DFT results

Formula, Symmetry, System, measured, Theory, Remark, Result
tetragonal barium calcium titanium oxide (BaCaTi2O6), No. 123, -, -, BLYP, -, volume per atom 12.8 A^3/atom
rhombohedral lanthanum lutetium aluminum oxide (La2LuAlO6), No. 146, -, -, HSE06@PBE, -, theoretical bandgap energy 6.17 eV
MgAg2Cd, Fm-3m, -, -, r²SCAN, -, average DOS within approximately ±0.2 eV of the Fermi level 0.253 states/eV per atom; mean magnitude of the group velocity on the Fermi surface 14.29 10⁵ m/s; G_VRH 24.83 GPa; polycrystalline Young's modulus (Hill) 67.61 GPa; elastic constant C11 89.98 GPa; elastic constant C12 76.91 GPa
SnSiGe2, Pmm2, -, -, HSE06, doubtful: the gap is so narrow that the bands may be crossed or inverted, theoretical E_g^dir 0.483 eV
monoclinic PtPdTeSe3, No. 7, +3% biaxial strain parallel to (001), -, rev-vdW-DF2, -, volume per atom 23.8 A^3/atom
orthorhombic indium copper oxide (InCuO), No. 39, uniaxial strain ∥ [100]: -3%, -, PBEsol, -, average DOS within approximately ±0.4 eV of the Fermi level 0.195 states/eV per atom
trigonal silver copper chloride (AgCuCl2), No. 156, -, -, LDA, -, theoretical bandgap energy 0.36 eV
cubic BaZrO3, -, +0.75% shear deformation between [001] and [110], -, optB88-vdW, -, energy relative to the unstrained structure 0.237 meV/atom; τ 0.656 GPa
ZrSiC2, P63mc, at 6 GPa, -, PBEsol, -, theoretical bandgap energy 0.76 eV
tetragonal Co-Ru-Al compound CoRuAl2, No. 123, -, -, MACE-MPA-0 (machine-learned potential), -, volume per atom 12.7 A^3/atom
Pb2Hg2Se3Te, Pm, -, -, MACE-MPA-0 (machine-learned potential), without LO-TO splitting, ω_max(Γ) 160 cm-1
tungsten selenide (WSe2), -, two-dimensional structure, -, HSE06@PBE, -, theoretical E_g^dir 2.056 eV
tetragonal rubidium silver sulfide (RbAgS), No. 129, lattice fixed to that of RbNaS, -, PBEsol, doubtful, hole effective mass m_h* harmonically averaged over directions 0.523 m_0
trigonal tin oxide (SnO2), No. 152, -, -, LDA, -, energy relative to the P3221 phase 0.00 meV/atom
tetragonal GeSnBr4, No. 129, -, -, rVV10, -, volume per atom 38.2 A^3/atom
Pb2CdSe3, P-3m1, -, -, r²SCAN, -, bulk modulus K 57 GPa
tetragonal Mg-Li-Ir-In compound Mg2LiIr3In2, No. 115, -, -, PBEsol, -, volume per atom 16.0 A^3/atom
rhombohedral titanium carbide (Ti4C3), No. 166, -, -, GFN1-xTB (tight binding), doubtful: it relaxed to a cell whose proportions differ from the given one's by over 8%, volume per atom 12.5 A^3/atom
tetragonal barium zirconium tin oxide (Ba2ZrSnO6), No. 123, -, -, PBEsol, -, volumetric mass density 6.737 g/cm³; average distance from each atom to its closest neighbor 2.237 Å; unit-cell parameter a 4.163 Å; unit-cell edge length c 8.256 Å; ⟨d⟩ from the Ba site to its 12 NNs 2.936 Å
RbLiCoO2, Cccm, -, -, PBE+U, -, magnetic moment per atom 0.00 μB per atom
willemite-II Si3N4, -, -, -, RPBE, doubtful, hole effective mass m_h* harmonically averaged over directions 1.384 m_0
cubic Ga4AsP3, No. 215, -, -, PBE, -, unit-cell parameter a 5.563 Å; volumetric mass density 4.308 g/cm³; average distance from each atom to its closest neighbor 2.402 Å
orthorhombic Cu-Al-Sn compound Cu6AlSn, No. 25, uniaxial strain ∥ [001]: +3%, -, PBEsol, -, longest Sn–neighbour distance in the first coordination sphere 2.747 Å; average lateral strain -0.943 %
CdZrO2Br2, P4mm, -, -, HSE06@PBE, -, theoretical E_g^dir 2.980 eV
titanium vanadium oxide (TiVO4), -, two-dimensional structure, -, PBEsol, -, average distance from each atom to its closest neighbor 1.940 Å; thickness excluding van der Waals radii 1.949 Å; unit-cell parameter a 2.915 Å; b 5.084 Å; ⟨d⟩ from the O site to its 3 NNs 1.948 Å
tetragonal Ti-Co-Cu-Al compound TiCoCuAl, No. 99, -, -, MACE-MPA-0 (machine-learned potential), doubtful: it relaxed to a cell whose proportions differ from the given one's by over 8%, G_VRH 52.24 GPa; polycrystalline Young's modulus (Hill) 139.8 GPa; elastic constant C11 169.3 GPa; elastic constant C12 127.5 GPa; elastic constant C13 126.4 GPa; elastic constant C33 204.7 GPa
rhombohedral copper cobalt nitride (Cu3CoN), No. 160, -, -, LDA, -, average DOS within approximately ±0.2 eV of the Fermi level 0.738 states/eV per atom; highest spin moment of any atom 0.001 μ_B
CoNi2Si6, I4/mmm, -1% biaxial strain in the (110) plane, -, GFN1-xTB (tight binding), doubtful: it relaxed to a cell whose proportions differ from the given one's by over 8%, energy relative to the unstrained structure 0.788 meV/atom; direction-averaged in-plane stress σ_ip (positive for tension) -0.820 GPa
tetragonal hafnium zirconium oxide (HfZrO4), No. 119, lattice fixed to that of HfTiO4, -, HSE06, -, theoretical bandgap energy 5.89 eV
tantalum sulfide (TaS2), -, "two-dimensional structure, biaxially strained in plane by +2.4%", -, PBE, -, WF 6.10 eV
hexagonal MoSSe, No. 187, uniaxial strain ∥ [11-20]: +1%, -, rev-vdW-DF2, -, hole effective mass m_h* harmonically averaged over directions 0.839 m_0; energy relative to the unstrained structure 0.987 meV/atom; axial stress under uniaxial loading (tensile positive) 1.781 GPa
cubic silver tantalum oxide (AgTaO3), No. 221, -, AgTaO3 (R3c): volume 12.10 Å³/atom (diffraction), PET-OMat-S (machine-learned potential), -, volume per atom 12.8 A^3/atom